{"formula": "ordered Sn0.25Ge0.75Te", "sg": "Cm", "xc": "AM05", "mh* (harmonic average over directions) [m_e]": 0.076}
{"formula": "MnSnO3", "sg": "R3c", "xc": "DFT (PBEsol)", "remark": "without LO-TO splitting", "highest phonon wavenumber at q = 0 (without LO–TO splitting) [1/cm]": 620}
{"formula": "SnSi2O6", "sg": "C222", "case": "(001) in-plane biaxial strain of +1.6%", "xc": "DFT (PBEsol)", "largest Sn–ligand distance in the first coordination shell [Å]": 1.931, "lattice strain Δd/d0 of the (001) planes [%]": -2.186}
{"formula": "Ge2SSe", "sg": "P21/m", "case": "-1.6% uniaxial strain along [100]", "xc": "DFT (PBE)", "mh* (harmonic average over directions) [m_e]": 0.412}
{"formula": "ScAl2As3", "sg": "P-6m2", "case": "on the lattice of ScAl2P3", "xc": "DFT (PBEsol)", "density of states within about 0.2 eV of the Fermi energy [states/eV per atom]": 0.234}
{"formula": "ZrTiGe2", "sg": "Pmma", "case": "+1% biaxial strain in the (001) plane", "xc": "DFT (PBE)", "density of states within about 0.4 eV of the Fermi energy [states/eV per atom]": 0.585, "strain energy Es [meV per atom]": 2.377, "⟨σ∥⟩ (tension positive) [GPa]": 2.039}
{"formula": "ordered Ba0.5Sr0.5WO4", "sg": "I-4", "xc": "DFT (PBEsol)", "unit-cell edge length a [Å]": 5.534, "c [Å]": 12.23, "density [g cm⁻³]": 6.390, "nearest-neighbor distance averaged over all atoms [Å]": 1.938}
{"formula": "Li-La-Bi compound Li3LaBi2", "sg": "P-3m1", "xc": "DFT (PBEsol)", "lowest zone-center optical phonon frequency (negative if imaginary) [1/cm]": 64.23}
{"formula": "ordered Rb0.5Li0.5TaO3", "sg": "Pmm2", "xc": "SevenNet-0 (machine-learned potential)", "remark": "without LO-TO splitting", "highest phonon wavenumber at q = 0 (without LO–TO splitting) [1/cm]": 804}
{"formula": "ordered Sc0.5Al0.5N", "sg": "P4/mmm", "xc": "HSE06 hybrid DFT", "theoretical band gap [eV]": 1.83}
{"formula": "AgInAsCl", "sg": "P3m1", "case": "(0001) in-plane biaxial strain of +2%", "xc": "HSE06@PBE", "theoretical lowest direct bandgap [eV]": 0.936}
{"formula": "WMoO6", "sg": "P4/nmm", "xc": "HSE06@PBE", "theoretical lowest direct bandgap [eV]": 1.797}
{"formula": "1T-HfS2", "sg": "P-3m1", "xc": "HSEsol", "theoretical band gap [eV]": 1.55, "lab value": "band gap = 1.96 eV (n-type)"}
{"formula": "potassium lanthanum ruthenium oxide KLaRu2O6", "sg": "P4/mmm", "case": "+1.2% uniaxial strain parallel to [001]", "xc": "DFT (PBE)", "unit-cell edge length a [Å]": 3.985, "c [Å]": 7.826, "density [g cm⁻³]": 6.361, "nearest-neighbor distance averaged over all atoms [Å]": 2.122, "shortest O–X distance (X in the first shell) [Å]": 1.897, "largest O–ligand distance in the first coordination shell [Å]": 2.015}
{"formula": "ordered Ba0.5Ca0.5ZrO3", "sg": "P4/mmm", "case": "starting from P4/mmm structure 1", "xc": "HSE06@PBE", "theoretical band gap [eV]": 5.14}
{"formula": "NbSiAs", "sg": "P4/nmm", "xc": "DFT (PBEsol)", "unit-cell edge length a [Å]": 3.475, "c [Å]": 7.875, "density [g cm⁻³]": 6.843, "nearest-neighbor distance averaged over all atoms [Å]": 2.595, "lab value": "a = 3.491, c = 7.899 Å (diffraction)"}